First-principles data

formula, symmetry, system, measured, method, volume [Å³ per atom]
Mg2Zn2S3Te, Amm2, -2.4% [010] uniaxial strain, -, DFT (PBEsol), 22.8
BaSr3Pd4Ag2 intermetallic, C2, -, -, r2SCAN meta-GGA, 25.0
Ga6Se5S, P3m1, -, -, rVV10, 25.1
Ti2MoPd intermetallic, P4/mmm, -, -, revTPSS, 15.4
AlGa4N4P, Cm, -, -, PET-OMat-S (machine-learned potential), 13.0
NaBaSrO6I, R3, -, -, DFT (PBEsol), 17.7
molybdenum nitride MoN, P63/mmc, +1.5% [0001] uniaxial strain, unstrained MoN (P63mc): volume = 10.01 Å³/atom (diffraction), AM05, 9.8
zinc-blende CdSe, F-43m, -0.8% [111] uniaxial strain, unstrained CdSe (P63mc): volume = 28.05 Å³/atom (diffraction), PET-OMat-S (machine-learned potential), 29.8
Ca6S5Se, C2/m, -, -, PET-OMAD-S (machine-learned potential), 22.8
Co6SiGe2, P-62m, -, -, MACE-MPA-0 (machine-learned potential), 11.3
CuAu2AsSe4, I-42m, -, -, HSE06 hybrid DFT, 24.3
ordered SrBr0.25Cl1.75, P-43m, -, -, DFT (PBEsol), 28.1
Ti6Cd2Cu, Fmmm, +1.5% uniaxial strain along [010], -, HISS, 17.3
MnNi5 intermetallic, P2/m, -, -, HSE06 hybrid DFT, 11.5
Li3BiTe4, Cmmm, -, -, r2SCAN meta-GGA, 26.7
europium nickel germanide EuNiGe3, I4mm, -, -, SCAN+rVV10, 17.7
Al5P2As2Sb, Imm2, at a pressure of 4 GPa, -, r2SCAN meta-GGA, 22.0
HfSiO4, P4/nbm, -, HfSiO4 (I41/amd): volume = 10.73 Å³/atom (diffraction), rMS-RPBEl, 9.7
Pd4SnBi intermetallic, F-43m, -, -, DFT (PBEsol), 18.0
sodium aluminum iodide Na2AlI3, Immm, -, -, WC, 33.6
ZnCd3S2Te2, Cm, -, -, r2SCAN meta-GGA, 28.2
HfTiGeSi3, C2, -, -, HSE06 hybrid DFT, 15.4
Zn4Al intermetallic, Cmmm, -, -, DFT (PBEsol), 16.0
W3MoS3Se5, P3m1, -, -, rVV10, 20.3
beryllium mercury tin arsenide BeHgSn2As4, I-42m, -, -, r2SCAN meta-GGA, 25.0
La4Ni2Zn2BC, I4/mmm, -, -, AM05, 21.0
Ti2NbMo5 intermetallic, C2/m, -, -, MACE-MPA-0 (machine-learned potential), 16.1
Ta3Nb2CN4, P-6m2, -, -, SCAN, 10.8
hafnium tantalum tungsten silicide Hf4TaW3Si4, I-42m, -0.75% (001) biaxial strain, -, HISS, 16.7
ordered Sn0.5Si0.5O2, I-4, -2.4% [100] uniaxial strain, -, HSE06 hybrid DFT, 18.1
cadmium mercury zinc selenide Cd2HgZnSe4, P3m1, -, -, DFT (PBEsol), 26.8
lithium barium telluride Li2BaTe2, I4/mmm, -, -, rSCAN, 28.8